First-principles data

Mg2InB3 (P-3m1)
functional: r²SCAN
mean atomic volume: 12.7 Å^3/atom

trigonal SrZr2N3 (P-3m1)
functional: r²SCAN+rVV10
mean atomic volume: 13.5 Å^3/atom

cubic HgO (mercuric oxide) (F-43m), temperature: 300
functional: scattering in proportion to the density of states in r²SCAN with spin-orbit coupling
thermopower of the undoped material at room temperature with DOS-proportional scattering: -275 μV K⁻¹

hexagonal RaBaNi2O6 (P63/mmc)
functional: r²SCAN+U
theoretical band gap: 0.00 eV

monoclinic HgCd(CO3)2 (P2)
functional: r²SCAN
m_e*: 0.57 m0

rhombohedral AgHf4N3 (R-3m)
functional: PBEsol, quasi-harmonic to first order
mean linear CTE (300–1000 K, PBEsol): 8.0 ppm/°C
PBEsol coefficient of linear thermal expansion (CLTE) at room temperature, averaged over the three axes: 7.2 ppm/°C
GGA-PBEsol mean Grüneisen coefficient at room temperature: 1.67

cubic HfCoAs (F-43m), temperature: 300
functional: Boltzmann equation in PET-OMat, on a structure that the potential relaxed and DFT didn't
κ_C/(κ_P + κ_C) at room temperature (phonon BTE, ML potential): 0.0 %
four-phonon scattering rate normalized to the total rate for heat-carrying phonons at room temperature (BTE with MLP force constants): 5 %
phonon mean free path at 50% cumulative lattice thermal conductivity at room temperature (BTE, machine-learning potential): 68.5 nm

tetragonal Li2Mg2Hg5Cd (P4/mmm)
functional: r²SCAN
enthalpy of formation: -0.26 eV per atom

triclinic MgIn2Se4 (magnesium indium selenide) (P-1)
functional: r²SCAN
theoretical band gap: 1.49 eV

monoclinic Mg4BeSi10O25 (Cc)
functional: r²SCAN, of the electrons alone, at long wavelengths
refractive index n: 1.515
birefringence: 0.016

tetradymite-type Bi2Te2Se (R-3m)
functional: r²SCAN+D3
enthalpy of formation: -0.35 eV per atom
experiment: formation enthalpy -112 kJ/mol

orthorhombic Mn3As2 (Amm2)
functional: r²SCAN
largest atomic magnetic moment: 4.00 μB
spontaneous magnetization: 0.00 T
magnitude of the spin polarization at the Fermi level: 0.0 %
lowest energy among non-FM spin configurations, referenced to FM: -171 meV per magnetic atom
experiment: Mn3As2 (C2/m): ordered moment 4.48 μB (for Mn, give or take 0.13, the largest of four Mn sites, at 3 K, by neutron diffraction, on a powder), net moment 0.198 μB/atom (in a field of 10 kOe, at a low temperature, by magnetometry, on a powder)

trigonal Hg2AuNbF6 (P-31m)
functional: r²SCAN
smallest principal plasma frequency ħω_p: 0.07 eV
solar-weighted absorptance of a planar surface: 41 %
plasmonic figure of merit −ε′/ε″ at 633 nm: 6.04
reflectance R at λ = 633 nm: 65 %
visible light transmittance of a film 10 nm thick: 91 %

orthorhombic Y2TiO5 (Pnma)
functional: HSE
mean atomic volume: 13.3 Å^3/atom

Cr3Si-type Nb3Sb
functional: r²SCAN, from the Fermi surface
mean plasma frequency: 2.35 eV

hexagonal KNa2HSe2 (P63mc)
functional: HSE
theoretical smallest direct band-gap energy E_g,dir: 3.04 eV

tetragonal HfTi2Os3 (P4/mmm)
functional: r²SCAN
phonon-limited resistivity at room temperature along the most conductive direction (r2SCAN): 4.84 micro-ohm cm
resistivity anisotropy ρ_max/ρ_min (r2SCAN): 1.19
phonon-limited resistivity at 77 K from the Ziman formula (r2SCAN): 0.61 micro-ohm cm
r2SCAN phonon-limited TCR at room temperature: 0.384 % per K
electron mean free time in the Drude model at room temperature: 61.7 fs
plasma energy ħω_p (r2SCAN): 3.94 eV

monoclinic AlSeBr (P21/c)
functional: r²SCAN+rVV10
magnetization M: 0.00 μ_B/atom

hexagonal NaAuTe (P63/mmc)
functional: r²SCAN+rVV10
electronic density of states at the Fermi level N(E_F): 0.029 per eV per atom

monoclinic Ca2P2O7 (calcium pyrophosphate) (C2/m)
functional: r²SCAN
mean atomic volume: 13.1 Å^3/atom
experiment: Ca2P2O7 (P41): volume 12.27 Å³/atom (diffraction)

tetragonal SrHfN2 (P4/nmm)
functional: r²SCAN
static dielectric constant: 23.2

tetragonal SrPbS2 (I41/amd)
functional: r²SCAN
hole effective mass in the heaviest direction: 4.27 m0
energy separation between the highest and second-highest valence bands at the VBM k-point: 0.13 eV
closest approach in energy of the next band to the lowest conduction band in the vicinity of the CBM: 0.00 eV
minimum splitting between the top two valence bands near the VBM: 0.00 eV
energy separation between the CBM and the opposite-spin conduction band edge: 0.00 eV
magnitude of the exchange splitting of the valence band edge: 0.00 eV

BaAg2S2 (P-3m1)
functional: r²SCAN+rVV10
enthalpy of formation: -1.05 eV per atom

monoclinic In3BS3 (P21/m)
functional: HSE
theoretical band gap: 1.27 eV